Simulation summary

Formula  Space group  Case  Method  Remark  Result  experiment
FeAlGa  Fdd2  -  PBEsol  -  mean atomic volume 12.5 A^3/atom  -
Zr$_{2}$SnS$_{5}$Se  P3m1  -  HLE16  -  orientationally averaged effective hole mass (harmonic average) 0.425 m₀  -
Cs$_{3}$K$_{2}$AgSb$_{2}$  R$\bar{3}$m  under biaxial strain of -3% in the (0001) plane  r²SCAN+SOC  -  mean atomic volume 39.7 A^3/atom  -
dicalcium cuprate (Ca$_{2}$CuO$_{3}$)  Immm  ε = -3% along [100], all other strain components zero  HSE06  without LO-TO splitting  top zone-centre optical mode 649 cm⁻¹  unstrained Ca2CuO3 (Immm): highest zone-centre phonon = 670 cm⁻¹ (powder, FTIR transmission)
AuPS$_{2}$  Cm  ε_[001] = +1.6%, uniaxial  HSE06+D3  -  lowest optical-branch frequency at the BZ center (negative for an imaginary mode) 93.29 cm⁻¹  -
MgScNO  P4/mmm  external pressure of 5 GPa  r²SCAN  without LO-TO splitting  top zone-centre optical mode 573 cm⁻¹  -
BaSr$_{2}$CaO$_{4}$  Cmmm  -  PBEsol  -  VRH shear modulus G 53.93 GPa; Young's modulus (Voigt–Reuss–Hill average) 135.4 GPa; maximum zone-centre vibrational frequency of the computational cell 427.6 cm⁻¹; mixing energy relative to BaSr$_{3}$O$_{4}$ and BaCa$_{3}$O$_{4}$ in the Cmmm structure -3.396 meV/atom; Poisson's ratio from the Hill-averaged bulk and shear moduli 0.255; polycrystalline P-wave velocity 5.655 km s⁻¹  -
KNi2Se2  I4/mmm  -  HSE06  doubtful: it relaxed to a cell whose proportions differ from the given one's by over 8%  D(E) averaged from about 0.2 eV below to about 0.2 eV above E$_{F}$ 0.632 states/eV per atom  -
In$_{3}$AlAs$_{2}$Sb$_{2}$  P3m1  ε = +2% along [0001], all other strain components zero  HSE06  -  calculated bandgap energy 0.00 eV  -
Mg2Cu3S4Te  R3m  +3% uniaxial strain along [0001]  HSE06  -  mean atomic volume 21.4 A^3/atom  -
HgInAt4  I-4  -  MGGAC  -  D(E) averaged from about 0.2 eV below to about 0.2 eV above E$_{F}$ 0.520 states/eV per atom  -
AgGe$_{2}$SiP$_{4}$  Fmm2  -  r²SCAN  -  mean atomic volume 20.3 A^3/atom  -